| formula | symmetry | case | functional | remark | result | observed |
|---|---|---|---|---|---|---|
| ZrV5CN5 | P3m1 | +2% biaxial strain in the (0001) plane, other dimensions held | revTPSS | - | density of states within about 0.4 eV of the Fermi level 0.466 states/eV per atom | - |
| Mo4SSe7 | Cm | +1.6% uniaxial strain along [010] | HSE06@PBE | - | theoretical smallest direct gap 1.647 eV | - |
| CuBeN | P21/c | - | GGA-PBEsol | - | transverse speed of sound in a polycrystal 3.087 km/s; elastic Debye temperature 481.2 K | - |
| CdFeO4V | Pnma | - | PBE+U | - | largest spin moment on one atom 4.280 μB | - |
| Al4As4GaP | R3m | - | GGA-PBEsol | doubtful: it includes the strain energy of another functional's geometry | energy of formation -0.43 eV/atom | - |
| phenacite-type Ge3N4 | - | - | GGA-PBEsol | - | mean electron mass 0.25 m_e | - |
| NbSSe5Sn2 | - | two-dimensional structure, +1% in-plane biaxial strain | PET-OMat-S (machine-learned potential) | - | energy relative to the unstrained cell 1.627 meV/atom; mean in-plane stress, positive in tension 0.604 N/m | - |
| BaO3Ta | Pm-3m | - | GGA-PBE | - | lowest optical phonon at the zone centre (negative if imaginary) 113.0 cm⁻¹ | - |
| CoNi3Si8 | I4/mmm | - | r²SCAN | - | volume 12.8 Å³/atom | - |
| O6Pb2ReTi | Fm-3m | - | GGA-PBEsol | - | volume 12.3 Å³/atom | - |
| KLaO6TiZr | I-4 | -1.5% biaxial strain parallel to (001) | r²SCAN | - | volume 12.6 Å³/atom | - |
| N8Si6Sr | Imm2 | - | GGA-PBEsol | doubtful: the result may have an error that comes from the set-up or the analysis | mean electron mass 1.58 m_e | - |
| Sr2MgMoO6 | Fm-3m | - | GGA-PBE | - | theoretical band gap 2.06 eV | Sr2MgMoO6 (I4/m): band gap 2.7 eV (powder, diffuse reflectance) |
| rock-salt CTi | Fm-3m | - | GGA-PBE | - | elastic constant C44 168.3 GPa; Poisson's ratio (Hill average) 0.213; longitudinal speed of sound in a polycrystal 10.02 km/s; transverse speed of sound in a polycrystal 6.050 km/s; elastic Debye temperature 919.1 K | C44 175 GPa (cubic, single crystal, 298 K), Poisson's ratio 0.19, longitudinal speed of sound 10.03 km/s (298 K), transverse speed of sound 6.1 km/s (ceramic, 96% dense, pulse-echo ultrasonic), Debye temperature 845 K (calorimetric, per gram-atom of alloy, low-temperature heat capacity) |
| NbO8TiW2 | Pmmm | under uniaxial strain of +3% in the [010] direction, other dimensions fixed | GGA-PBE | - | density of states within about 0.4 eV of the Fermi level 0.500 states/eV per atom; energy relative to the unstrained cell 17.14 meV/atom; uniaxial stress, positive in tension 15.26 GPa | - |
| S4SiSn | C2 | - | GGA-PBEsol | doubtful | hole mass (harmonic mean over directions) 1.423 m_e | - |